Simulation summary

Task: estimate the vdW-DF-cx result for GaIn2As3 (C2/m) (-2% biaxial strain in the (001) plane).
Answer: calculated bandgap energy 0.00 eV

Task: estimate the HSE12 result for PdFeSb (P4/nmm) (spins parallel).
Answer: calculated bandgap energy 0.00 eV

Task: estimate the M08-SO result for Mg4Te3S (Amm2).
Answer: calculated bandgap energy 3.84 eV

Q: What does HSE give for Ba3NiRu2Ir3As6 (F222) (-1.2% biaxial strain in the (100) plane)?
A: The calculated bandgap energy is 0.00 eV.

Q: What does HSEsol give for C20H28Br2O4 (P21/c)?
A: The calculated bandgap energy is 4.98 eV.

Q: What does GGA-PBEsol give for Ru2MoB4 (Immm) (on the lattice of MoFe2B4)?
A: The calculated bandgap energy is 0.00 eV.

Task: estimate the HSE result for ScGe2GaTe5 (P3m1).
Answer: calculated bandgap energy 0.00 eV

Q: What does vdW-DF2 give for rhombohedral LaAlO3 (R-3c) (+1.5% shear strain between [0001] and [11-20])?
A: The calculated bandgap energy is 3.85 eV.
As measured, unstrained LaAlO3 (perovskite, R-3c) has a band gap of 5.6 eV.

Task: estimate the HSE result for SnCu2BaS4 (I222) (at 1 GPa).
Answer: calculated bandgap energy 1.94 eV
In experiments on SnCu2BaS4 (P31) at ambient pressure, the band gap is 2.05 eV.

Q: What does r²SCANh give for Zr3HfS6Se2 (R-3m) (on the lattice of TiZr3S6Se2)?
A: The calculated bandgap energy is 0.79 eV.

Task: estimate the rev-vdW-DF2 result for PtSi2O4 (P21/c) (-1% uniaxial strain along [100]).
Answer: calculated bandgap energy 0.79 eV

Task: estimate the GW (G₀W₀@HSE06) result for C12H14N4O6Zn (P-1).
Answer: calculated bandgap energy 5.81 eV

Task: estimate the GGA-PBEsol result for Nb2CdO6 (C2/m) (-2.4% biaxial strain in the (001) plane).
Answer: calculated bandgap energy 3.40 eV

Task: estimate the LDA result for CoHf2Si2 (C2/m) (+3% biaxial strain in the (001) plane).
Answer: calculated bandgap energy 0.00 eV

Task: estimate the rev-vdW-DF2 result for HBr phase III (Cmc21) (-2.4% biaxial strain in the (001) plane).
Answer: calculated bandgap energy 4.36 eV

Q: What does HISS give for Ni4Zr3Ge2Si2 (Immm) (+3% biaxial strain in the (010) plane)?
A: The calculated bandgap energy is 0.00 eV.

Task: estimate the r²SCAN+D3(BJ) result for ZnBrI (P63mc) (at 4 GPa).
Answer: calculated bandgap energy 2.15 eV

Task: estimate the HSE result for MgCa5Te5S (Cm) (+1.5% biaxial strain in the (100) plane).
Answer: calculated bandgap energy 2.38 eV

Task: estimate the WC result for YScAu2Si2 (P3m1).
Answer: calculated bandgap energy 0.00 eV

Task: estimate the HSE06+D3 result for C7H5P (Pc) (+1% uniaxial strain along [010]) (remark: doubtful: the cell may not be fully relaxed).
Answer: calculated bandgap energy 3.78 eV

Q: What does rVV10 give for SiH4 (I-43m) (-2.4% biaxial strain in the (111) plane, other dimensions held)?
A: The calculated bandgap energy is 6.36 eV.

Task: estimate the LDA result for Li5PO5 (C2/m).
Answer: calculated bandgap energy 3.83 eV

Q: What does MS-PBEl give for Mn2PdGaN (P4/mmm) (remark: not the ground state; doubtful: it relaxed to a cell whose proportions differ from the given one's by over 8%)?
A: The calculated bandgap energy is 0.00 eV.

Task: estimate the HSE result for TlSnSbBr6 (P312) (-2.4% biaxial strain in the (0001) plane).
Answer: calculated bandgap energy 2.68 eV

Task: estimate the GGA-PBEsol result for Ba2Y2O4IBr (P4mm) (on the lattice of Sr2Y2O4IBr).
Answer: calculated bandgap energy 2.48 eV

Task: estimate the mBEEF result for FeSbO4 (I41md) (no spin).
Answer: calculated bandgap energy 0.00 eV

Q: What does rev-vdW-DF2 give for FeO4 (I-42m) (on the lattice of RuO4) (remark: doubtful: two programs disagree under rev-vdW-DF2)?
A: The calculated bandgap energy is 0.79 eV.

Task: estimate the LDA result for Pb4SSe2Te (F222).
Answer: calculated bandgap energy 0.00 eV

Q: What does MS0 give for TiCaN2 (I41/amd)?
A: The calculated bandgap energy is 0.00 eV.

Q: What does HSE give for AlCr2YO6 (R3)?
A: The calculated bandgap energy is 4.22 eV.

Q: What does LDA give for cubic double perovskite NbYBa2O6 (+1.6% biaxial strain in the (001) plane)?
A: The calculated bandgap energy is 2.88 eV.
In experiments on unstrained NbYBa2O6 (Fm-3m), the band gap is 3.8 eV (powder, diffuse reflectance).

Task: estimate the HSEsol result for Ni5PdPt4 (P4/mmm).
Answer: calculated bandgap energy 0.00 eV